According to MS1, La3Cu2 (I4/mmm) has a volume of 25.9 Å³/atom.
According to DFT (r2SCAN), trigonal AlGa4BN6 (P3m1) (remark: doubtful: the cell is unstable against strain in DFT) has an elastic constant C11 of 234.6 GPa, an elastic constant C12 of 277.3 GPa, an elastic constant C13 of 98.66 GPa, an elastic constant C33 of 490.5 GPa and an elastic constant C44 of 91.92 GPa.
At the DFT-PBEsol level, CaAg2PbSSe3 (P1) (at 1 GPa) shows a density of states within about 0.2 eV of the Fermi level of 0.482 states/eV per atom.
According to hybrid DFT (HSE06), BiRhF6 (R-3) has a computed smallest direct gap of 4.045 eV.
According to hybrid DFT (HSE06), tetragonal Al4GaRhSc (P4/mmm) has a lowest optical phonon at the zone centre (negative if imaginary) of 132.8 cm⁻¹.
According to DFT (r2SCAN), monoclinic Sn4Au4Sr3Ba (C2/m) has a formation energy of -0.76 eV/atom.
According to mBEEF, monoclinic Ag3TeSe4 (C2/m) has a density of states within about 0.4 eV of the Fermi level of 0.430 states/eV per atom.
At the MACE-MPA-0 (machine-learned potential) level, LiZrPt2 (P4/mmm) (on the lattice of LiNbPt2) shows an elastic constant C44 of 78.36 GPa, a Poisson's ratio (Hill average) of 0.330, a longitudinal speed of sound in a polycrystal of 4.313 km/s, a transverse speed of sound in a polycrystal of 2.172 km/s and an elastic Debye temperature of 295.0 K.
At the mTASK level, monoclinic Bi2NaLiS4 (P2/m) shows a mean electron effective mass of 0.38 m_e.
At the MS2 level, Mn2FeGa (P4/mmm) shows a density of states within about 0.2 eV of the Fermi level of 0.699 states/eV per atom, a mean Fermi velocity of 2.754 10⁵ m/s, a spin polarisation near the Fermi level of -12.98 % and a largest spin moment on one atom of 2.384 μB.
According to PET-OMat-S (machine-learned potential), tetragonal NiRh4Zr3 (P4/mmm) has a volume of 16.5 Å³/atom.
According to DFT (r2SCAN), Ru3PtPdNi7 (Pmmm) has a density of states within about 0.4 eV of the Fermi level of 1.663 states/eV per atom.
At the vdW-DF level, trigonal In2CuAgNi2 (P3m1) shows a density of states within about 0.2 eV of the Fermi level of 0.460 states/eV per atom.
According to OFR2, γ-MoC (P-6m2) has a volume of 10.3 Å³/atom.
At the DFT (r2SCAN) level, hexagonal Sn5Ba (P6/mmm) shows a volume of 30.4 Å³/atom.
According to GW (G0W0 from HSE06), tetragonal AuLa2LiO2Te2 (P-4m2) (in the LiLa2AuO2Se2 lattice) has a computed band gap of 2.46 eV.
At the HSE06+D3(BJ) level, HfNbSnS6 (P-31m) (remark: doubtful: it includes the strain energy of another functional's geometry) shows a formation energy of -1.13 eV/atom.
According to DFT (r2SCAN), hexagonal NiZr2SbP (P63/mmc) ((0001)-plane biaxial strain: +3.6%) has a lattice constant a of 3.979 Å, a lattice constant c of 13.77 Å, a density of 6.927 g/cm³, a mean distance to the nearest neighbour of 2.634 Å, a shortest distance from Sb to its first shell of neighbours of 2.910 Å and a longest distance from Sb to its first shell of neighbours of 2.910 Å.
According to PET-OMat-S (machine-learned potential), orthorhombic NbTi3CN2 (Imm2) has a formation energy of -1.22 eV/atom.
According to PET-OMat-S (machine-learned potential), Ag3TiF7 (Cm) has a volume of 15.5 Å³/atom.
At the PET-OMat-S (machine-learned potential) level, cubic Cu3Mg3As4 (P-43m) shows a longitudinal speed of sound in a polycrystal of 4.327 km/s, a transverse speed of sound in a polycrystal of 1.914 km/s and an elastic Debye temperature of 235.8 K.
At the hybrid DFT (HSE06) level, FeCN2 (Cmcm) shows a net magnetic moment of 0.00 μB/atom.
According to DFT-PBEsol, cubic ZnCoMn2 (F-43m) (remark: not the ground state; without LO-TO splitting) has a highest zone-center phonon frequency of 272 cm-1.
According to MS-B86bl, hexagonal Al3AuRh2Hf3 (P-62m) has a density of states within about 0.2 eV of the Fermi level of 0.310 states/eV per atom.
According to DFT (r2SCAN), orthorhombic ordered SnSe0.75Te0.25 (Cmmm) ((010)-plane biaxial strain: +2.4%) has an energy relative to the unstrained cell of 12.70 meV/atom and a mean in-plane stress, positive in tension of 2.840 GPa.
According to DFT-PBEsol, orthorhombic Mg2PN3 (Cmc21) has a volume of 10.8 Å³/atom. Experimentally, it has a volume of 10.87 Å³/atom (diffraction).
According to rVV10, monoclinic C4H9N5 (C2/c) ((001)-plane biaxial strain: -1.5%) has a mean electron effective mass of 4.01 m_e.
At the hybrid DFT (HSE06) level, trigonal Bi2S3 (bismuth sulfide) (P31c) shows a mean electron effective mass of 0.25 m_e. In the lab, Bi2S3 (Pnma) shows an electron mass of 0.76 m_e (polycrystal, 3.4e+19 carriers per cm³, 295 K).
At the hybrid DFT (HSE06) level, NaAgO2 (Cmcm) shows a computed smallest direct gap of 2.523 eV.
According to MACE-MPA-0 (machine-learned potential), HfMnCrO6 (P312) has an elastic constant C44 of 113.0 GPa, a Poisson's ratio (Hill average) of 0.290, a longitudinal speed of sound in a polycrystal of 7.016 km/s, a transverse speed of sound in a polycrystal of 3.813 km/s and an elastic Debye temperature of 573.5 K.
At the r²SCAN+D3(BJ) level, ZnAl2GeO6 (P-3m1) shows a volume of 10.5 Å³/atom.
According to EAM (force field), rhombohedral Cu5PtCo (R3m) ((0001)-plane biaxial strain: -2.4%) has an energy relative to the unstrained cell of 13.21 meV/atom and a mean in-plane stress, positive in tension of -7.926 GPa.